r²SCAN run on Be3BN3 (P6_3mc) finished: modulus of elasticity in shear = 212 GPa, Young's modulus = 497 GPa
r2SCAN+rVV10 run on FeSe2 (P2_1/c) finished: modulus of elasticity in shear = 108 GPa, Young's modulus = 254 GPa
r²SCAN run on Au2Ti4C2N (P-3m1) finished: modulus of elasticity in shear = 89 GPa, Young's modulus = 232 GPa
r²SCAN run on PtHo2 (Pnma) finished: modulus of elasticity in shear = 25 GPa, Young's modulus = 69 GPa
r²SCAN run on Os3GdNaSi3 (P4/nmm) finished: modulus of elasticity in shear = 56 GPa, Young's modulus = 140 GPa
r2SCAN+rVV10 run on Co3Ta3Sb4 (I-43d) finished: modulus of elasticity in shear = 64 GPa, Young's modulus = 171 GPa
r²SCAN run on Mo6LaSe4S4 (P1) finished: modulus of elasticity in shear = 38 GPa, Young's modulus = 98 GPa
GGA-PBEsol run on ScAl (Pm-3m) finished: modulus of elasticity in shear = 39 GPa, Young's modulus = 101 GPa
r²SCAN run on Nb3CaO6 (Immm) finished: modulus of elasticity in shear = 95 GPa, Young's modulus = 244 GPa
r2SCAN+rVV10 run on Mg5In4Ga2O24P4 (C2/m) finished: modulus of elasticity in shear = 81 GPa, Young's modulus = 206 GPa
r²SCAN run on VAlO4 (Cmcm) finished: modulus of elasticity in shear = 76 GPa, Young's modulus = 188 GPa
r²SCAN run on WSm2C2 (P4_2/mnm) finished: modulus of elasticity in shear = 84 GPa, Young's modulus = 211 GPa
r²SCAN run on La2SrO4 (Pnma) finished: modulus of elasticity in shear = 43 GPa, Young's modulus = 112 GPa
r²SCAN run on SnPt3Pd3Si2 (P-6) finished: modulus of elasticity in shear = 51 GPa, Young's modulus = 140 GPa
r2SCAN+rVV10 run on In3AgP2Te2 (P-4m2) finished: modulus of elasticity in shear = 20 GPa, Young's modulus = 54 GPa
r2SCAN+U run on Ga3CoO6 (P2_1/m) finished: modulus of elasticity in shear = 87 GPa, Young's modulus = 225 GPa
r²SCAN run on M'-type TaYO4 finished: modulus of elasticity in shear = 76 GPa, Young's modulus = 197 GPa [measured: TaYO4 (P2/c): Young's modulus 182 GPa (film, nanoindentation)]
r²SCAN run on TaPd12Tl3 (P4/mmm) finished: modulus of elasticity in shear = 55 GPa, Young's modulus = 149 GPa
r2SCAN+rVV10 run on ZnLi2SiSe4 (Pmn2_1) finished: modulus of elasticity in shear = 17 GPa, Young's modulus = 46 GPa
r²SCAN run on IrBa2O4 (I4/mmm) finished: modulus of elasticity in shear = 55 GPa, Young's modulus = 144 GPa
r²SCAN run on La2Sc2O (P4/mmm) finished: modulus of elasticity in shear = 45 GPa, Young's modulus = 109 GPa
DFT-LDA run on K4Nb9O16 (Fmm2) finished: modulus of elasticity in shear = 75 GPa, Young's modulus = 193 GPa
r²SCAN run on Cs2LuF5 (Cmcm) finished: modulus of elasticity in shear = 10 GPa, Young's modulus = 28 GPa
r²SCAN run on Co9Ta2Hf (R-3m) finished: modulus of elasticity in shear = 84 GPa, Young's modulus = 224 GPa